{"compound": "SrAg2S2", "space_group": "P-3m1", "method": "DFT-r2SCAN", "lattice constant a [Å]": 4.283, "lattice constant c [Å]": 7.020, "density [g/cm³]": 5.472, "mean distance to the nearest neighbour [Å]": 2.725}
{"compound": "CuSnSb", "space_group": "F-43m", "method": "DFT-r2SCAN", "lattice constant a [Å]": 6.516, "density [g/cm³]": 7.300, "mean distance to the nearest neighbour [Å]": 2.821, "mean distance from Cu to its 8 nearest neighbours [Å]": 2.821}
{"compound": "In2AlPSb2", "space_group": "Imm2", "method": "DFT-HSE06", "lattice constant a [Å]": 4.349, "lattice constant b [Å]": 4.396, "lattice constant c [Å]": 18.59, "density [g/cm³]": 4.963, "mean distance to the nearest neighbour [Å]": 2.634, "mean distance from P to its 4 nearest neighbours [Å]": 2.549}
{"compound": "β-TaNO", "system": "(001)-plane biaxial strain: +1%", "measured": "TaNO (P21/c): a = 4.968, b = 5.037, c = 5.185 Å (powder, on the paper's own axes)", "method": "DFT-r2SCAN", "lattice constant a [Å]": 5.021, "lattice constant b [Å]": 5.086, "lattice constant c [Å]": 5.156, "density [g/cm³]": 10.81, "mean distance to the nearest neighbour [Å]": 2.039, "shortest distance from Ta to its first shell of neighbours [Å]": 2.027}
{"compound": "LiO", "space_group": "P42/mnm", "system": "at 6 GPa", "measured": "LiO (P63/mmc) at ambient pressure: density 2.31 g/cm³", "method": "DFT-r2SCAN", "lattice constant a [Å]": 4.432, "density [g/cm³]": 2.218, "mean distance to the nearest neighbour [Å]": 1.689, "shortest distance from O to its first shell of neighbours [Å]": 1.508, "longest distance from O to its first shell of neighbours [Å]": 1.508, "change in volume [%]": -10.61}
{"compound": "AgZnVO4", "space_group": "I-4", "method": "DFT-PBEsol", "lattice constant a [Å]": 5.056, "lattice constant c [Å]": 8.185, "density [g/cm³]": 4.575, "mean distance to the nearest neighbour [Å]": 1.834, "mean distance from O to its 2 nearest neighbours [Å]": 1.826}
{"compound": "La3RuZn2", "space_group": "P4/mmm", "system": "(001)-plane biaxial strain: -2.4%", "method": "DFT-r2SCAN", "lattice constant a [Å]": 3.547, "lattice constant c [Å]": 11.80, "density [g/cm³]": 7.254, "mean distance to the nearest neighbour [Å]": 3.123, "shortest distance from Ru to its first shell of neighbours [Å]": 3.064, "longest distance from Ru to its first shell of neighbours [Å]": 3.064}
{"compound": "Cs2KRbSe2", "space_group": "P-4m2", "method": "DFT-HSE06", "lattice constant a [Å]": 5.803, "lattice constant c [Å]": 8.205, "density [g/cm³]": 3.295, "mean distance to the nearest neighbour [Å]": 3.547, "mean distance from Se to its 8 nearest neighbours [Å]": 3.554}
{"compound": "K2MgGeSe4", "space_group": "I-42m", "system": "(110)-plane biaxial strain: +3.6%", "method": "DFT-r2SCAN", "lattice constant a [Å]": 8.124, "lattice constant c [Å]": 6.916, "density [g/cm³]": 3.579, "mean distance to the nearest neighbour [Å]": 2.675, "shortest distance from Mg to its first shell of neighbours [Å]": 2.656, "longest distance from Mg to its first shell of neighbours [Å]": 2.659}
{"compound": "InBiTa2O8", "space_group": "P-1", "system": "(001)-plane biaxial strain: +1.6%", "method": "DFT-HSE06", "lattice constant a [Å]": 5.447, "lattice constant b [Å]": 7.725, "lattice constant c [Å]": 7.560, "density [g/cm³]": 8.677, "mean distance to the nearest neighbour [Å]": 1.986, "shortest distance from Bi to its first shell of neighbours [Å]": 2.216}
{"compound": "TiNiSb", "space_group": "P63mc", "method": "DFT-r2SCAN", "lattice constant a [Å]": 4.225, "lattice constant c [Å]": 6.466, "density [g/cm³]": 7.587, "mean distance to the nearest neighbour [Å]": 2.524}
{"compound": "BeZn4S4Te", "space_group": "R3m", "method": "DFT-r2SCAN", "lattice constant a [Å]": 3.847, "lattice constant c [Å]": 47.36, "density [g/cm³]": 4.320, "mean distance to the nearest neighbour [Å]": 2.294}